DFT results

Sc₄GeO₈ (space group C2/m, #12) was studied in SevenNet-l3i5+D3(BJ) (machine-learned potential), where its average volume per atom equals 12.1 Å3/atom.
Within PBEsol, ordered Hf₀.₅Ti₀.₅N (space group P6̄m2, #187) is found to have an average DOS within approximately ±0.2 eV of the Fermi level of 0.256 states/eV per atom.
ordered Zr₀.₅Hf₀.₅Si (space group Pmmn, #59) was studied in PBE, where its ΔEf equals -0.51 eV/atom.
Within MACE-MPA-0 (machine-learned potential), AlKSTe (space group Pmm2, #25) is found to have an average volume per atom of 32.6 Å3/atom.
nickel (Ni) was studied in PBE, where its average DOS within approximately ±0.2 eV of the Fermi level equals 1.698 states/eV per atom, its mean magnitude of the group velocity on the Fermi surface equals 2.813 10⁵ m/s, its spin polarisation near the Fermi level equals -79.55 %, its Hill shear modulus equals 97.13 GPa, its Young's modulus (Voigt–Reuss–Hill average) equals 251.8 GPa and its elastic stiffness constant C11 equals 286.6 GPa. As measured, it has a shear modulus of 80 GPa, a Young's modulus of 207 GPa (bulk) and a C11 of 247 GPa (cubic, single crystal, 298 K).
rosiaite-type nickel antimonate (space group P3̄1m, #162) was studied in WC, where its average electron effective mass equals 0.26 m_0.
A nanosheet of ScTeCl (fixed GaTeCl cell) was studied in r2SCAN, where its average nearest-neighbour interatomic distance equals 2.441 Å and its distance between the outermost atomic planes equals 6.455 Å.
Within MACE-MPA-0 (machine-learned potential), FeLaSi (space group P4/nmm, #129) (uniaxial strain ε = -1% along [110]) is found to have an energy relative to the unstrained structure of 0.874 meV per atom and a stress along the uniaxial loading direction (positive for tension) of -1.444 GPa.
Cd₃SiTe (space group Pmmm, #47) was studied in revTPSS (remark: doubtful), where its average DOS within approximately ±0.2 eV of the Fermi level equals 0.295 states/eV per atom.
cesium tin(IV) iodide double perovskite was studied in r2SCAN, where its lowest optical phonon frequency at Γ (imaginary shown as negative) equals 11.82 cm-1.
Within GFN1-xTB (tight binding), HfWZr2S8 (space group C2/m) is found to have a bulk elastic modulus of 24 GPa.
LuScO₃ (space group P3̄m1, #164) was studied in optB88-vdW, where its average electron effective mass equals 1.19 m_0.
Within PBE, VHfO₄ (space group Pc, #7) is found to have a maximum local spin moment of 0.996 Bohr magnetons.
A nanosheet of BiSbI₆ (+2% uniaxial strain along the shortest lattice vector, other dimensions fixed) was studied in PBE, where its average nearest-neighbour interatomic distance equals 3.072 Å, its distance between the outermost atomic planes equals 3.600 Å, its shortest I–X distance (X in the first shell) equals 3.062 Å and its maximum distance from I to its first-shell neighbors equals 3.126 Å.
KRuMnAs2 (space group I-4m2) was studied in PBEsol, where its total magnetic moment per atom equals 0.47 μ_B/atom.
Within PET-OMat-S (machine-learned potential), InCoTeSe (space group P3m1) is found to have an average volume per atom of 23.3 Å3/atom.
Within vdW-DF, magnesium metastannate (MgSnO₃) (space group P4mm, #99) is found to have an average electron effective mass of 0.22 m_0.
Within PET-OMat-S (machine-learned potential), GaIn₂ScN₄ (space group Cm, #8) (at 7.5 gigapascals) is found to have an average volume per atom of 13.9 Å3/atom.
Nb₄SiCN₂ (space group C2/m, #12) (+4.5% biaxial strain parallel to (001)) was studied in PBE, where its maximum distance from C to its first-shell neighbors equals 2.337 Å.
Sn₂LaKO₆ (space group P4/mmm, #123) was studied in SevenNet-0+D3(BJ) (machine-learned potential) (remark: without LO-TO splitting), where its highest Γ-point phonon frequency equals 741 cm-1.
In₄Ni₃Au (space group P3m1, #156) was studied in PBEsol, where its ΔEf equals 0.12 eV/atom.
isoferroplatinum (FePt₃) was studied in EAM (force field) (remark: not the ground state; without LO-TO splitting), where its highest Γ-point phonon frequency equals 203 cm-1.
Within PBEsol, ordered Zr₀.₅Ti₀.₅O₂ (space group Pmma, #51) (uniaxial strain ε = -1.5% along [010]) is found to have a hole conductivity effective mass (directional harmonic mean) of 1.803 m_0, an energy relative to the unstrained structure of 2.174 meV per atom and a stress along the uniaxial loading direction (positive for tension) of -3.498 GPa.
cubic barium titanate was studied in r2SCAN, where its total energy with respect to the P4mm structure equals 6.76 meV per atom.
Within r2SCAN, Zn₂Th (space group P6/mmm, #191) (remark: without LO-TO splitting) is found to have a highest Γ-point phonon frequency of 191 cm-1.
Ga₂AsCl (space group P6̄m2, #187) was studied in LDA, where its average volume per atom equals 27.4 Å3/atom.
Within PBEsol, a nanosheet of boron nitride (BN) is found to have an electron affinity of 1.25 eV.
cubic Ba2BiTaO6 (space group Fm-3m) was studied in HSE06@PBE, where its calculated bandgap equals 3.78 eV. In experiments on Ba2BiTaO6 (R-3), the band gap is 3.2 eV (film, 40 nm, optical absorption).
gray antimony (Sb) (uniaxial strain ε = +2% along [112̄0]) was studied in PET-OMAD-S (machine-learned potential), where its lowest optical phonon frequency at Γ (imaginary shown as negative) equals 81.00 cm-1.
Within PBE+D4, NaCuCl2 (space group Amm2) is found to have a calculated bandgap of 0.57 eV.
Within rev-vdW-DF2, ZnCuO2 (space group P4mm) is found to have a crystallographic density Dx of 5.287 g/cm^3, an average nearest-neighbour interatomic distance of 1.975 Å, a unit cell dimension a of 3.900 Å, a cell length c of 9.968 Å and an average nearest-neighbor distance at the 4-coordinate Cu site of 1.965 Å.
Within PBE+U, Tl₂Fe₂F₇ (space group Imma, #74) is found to have a unit cell dimension a of 7.942 Å, a cell parameter along the b axis of 10.79 Å and a cell length c of 8.444 Å.